Compound  Symmetry  System  Theory  Remark  Result  measured
VZr5C6  C2/m  -  r2SCAN meta-GGA  -  volume 12.4 Å^3/atom  -
Ni3PdFeMn3  P4mm  -  DFT (PBEsol)  -  density of electronic states g(E) within roughly 0.2 eV on either side of the Fermi level 0.751 states/eV per atom; degree of spin polarisation around EF -55.98 %; maximum site-projected spin moment 3.596 μ_B  -
Na2SrBe2F8  R-3m  -  DD-PBE0  -  calculated band-gap energy 13.01 eV  -
AuBaP  P-6m2  +1% uniaxial strain along [0001]  SevenNet-0 (machine-learned potential)  -  strain energy Es 0.436 meV per atom; σ_uniaxial (tensile > 0) 0.520 GPa  -
Pt2V2Se5Te3  P3m1  -  rVV10  without LO-TO splitting  highest optical phonon frequency at Γ 246 cm-1  -
Ca3V2O8  C2/m  -0.75% uniaxial strain along [010]  HSE06 hybrid DFT  -  calculated Eg (direct) 5.231 eV  unstrained Ca3V2O8 (R3c): optical gap = 3.5 eV (fundamental absorption boundary, optical absorption)
KCsNH5  Cm  -  r2SCAN meta-GGA  doubtful  direction-averaged hole mass mh (harmonic mean) 7.259 m_0  -
GaAl6ScP8  P3m1  -  WC  -  volume 21.1 Å^3/atom  -
TiMo2Se3Te3  P3m1  on the lattice of Zr2TiSe3Te3  r²SCAN+rVV10  -  R(589 nm) 29.31 %; refractive index n (λ = 589 nm) 2.626; refractive index n (λ = 193 nm) 1.611; k at 193 nm 1.301  -
Ba3SiSe  Imma  -  HSE06 hybrid DFT  -  calculated Eg (direct) 0.671 eV; direction-averaged hole mass mh (harmonic mean) 1.240 m_0  -
BeSiN2  P3m1  -  r2SCAN meta-GGA  -  volume 8.4 Å^3/atom  BeSiN2 (Pna21): volume = 8.36 Å³/atom (diffraction)
Ta2CoBa3O9  P-3m1  -  r2SCAN meta-GGA  -  density of electronic states g(E) within roughly 0.4 eV on either side of the Fermi level 0.244 states/eV per atom; degree of spin polarisation around EF -100 %; maximum site-projected spin moment 2.688 μ_B  -
Nb2Ag  Fmmm  -  PET-OMAD-S (machine-learned potential)  without LO-TO splitting  highest optical phonon frequency at Γ 202 cm-1  -
SnNi10SiSe4  Cmmm  -  rev-vdW-DF2  -  calculated band-gap energy 0.00 eV  -
ZrHf2PbO7  P21/m  -  r2SCAN meta-GGA  -  calculated Eg (direct) 3.891 eV  -
BaAg2SiO3Se  Cmm2  -  HSE06 hybrid DFT  -  calculated Eg (direct) 1.656 eV; direction-averaged hole mass mh (harmonic mean) 1.136 m_0  -
VTi2Te4  P-1  +0.8% biaxial strain in the (001) plane  r2SCAN meta-GGA  doubtful  strain energy Es 0.910 meV per atom; half-trace of the in-plane stress tensor (compression negative) 0.727 GPa  -
ZnCu2Ti  P4/mmm  -  RPA@r²SCAN  -  formation energy per atom -0.07 eV atom⁻¹  -
Cu2RbCsF6  I422  at 4 GPa  DFT (PBEsol)  -  cell parameter a 5.857 angstrom; c 7.935 angstrom; crystal density 5.606 g/cm^3; average nearest-neighbor distance 2.107 angstrom  -
ZrRe3S4Te4  R3m  -  MACE-MPA-0 (machine-learned potential)  -  Voigt–Reuss–Hill shear modulus 21.56 GPa; Young's modulus (Voigt–Reuss–Hill average) 57.29 GPa; stiffness matrix element C11 108.0 GPa; stiffness matrix element C12 46.96 GPa; stiffness matrix element C13 32.17 GPa; stiffness matrix element C33 74.84 GPa  -
Ba4AsSe3  Pm-3m  -  WC  -  formation energy per atom -1.72 eV atom⁻¹  -
TiCo4Cu3  I4/mmm  at 9 GPa  PET-OMat-S (machine-learned potential)  -  volume 11.1 Å^3/atom  -
SnGa2GeSb2Te8  Pm  -  vdW-DF2  -  density of electronic states g(E) within roughly 0.4 eV on either side of the Fermi level 0.309 states/eV per atom  -
ZnCuAgSiSe4  I-4  -  PET-OMAD-S (machine-learned potential)  -  volume 22.1 Å^3/atom  -
Zr6GeBi2  P-62m  P-62m order with 50% unlike pairs  HSE06 hybrid DFT  -  calculated band-gap energy 0.00 eV  -
Ni2PdCu5  I4/mmm  -  WC  -  density of electronic states g(E) within roughly 0.2 eV on either side of the Fermi level 0.733 states/eV per atom  -
Ti2Ba3O7  Imm2  -2% biaxial strain in the (010) plane  HSE06 hybrid DFT  -  calculated band-gap energy 3.44 eV  -
Rb2SBr4  I4/mmm  +1.5% shear strain between [100] and [001]  evGW@r²SCAN  -  calculated Eg (direct) 5.185 eV  -
TiVHf2O8  C222  -  optPBE-vdW  -  magnetic moment 0.08 μB per atom  -
MoTe2  P21/m  +3.38% shear strain between [001] and [010]  rev-vdW-DF2  -  density of electronic states g(E) within roughly 0.4 eV on either side of the Fermi level 0.380 states/eV per atom; strain energy Es 2.445 meV per atom; shearing stress (τ) 0.891 GPa  -
Ga2Al2CoFe2  Fmmm  -4.5% biaxial strain in the (001) plane, other dimensions held  PET-OMAD-S (machine-learned potential)  -  strain energy Es 77.29 meV per atom; half-trace of the in-plane stress tensor (compression negative) -24.40 GPa  -
Co3AlSc2  R-3m  -  SevenNet-l3i5 (machine-learned potential)  -  formation energy per atom -0.46 eV atom⁻¹  -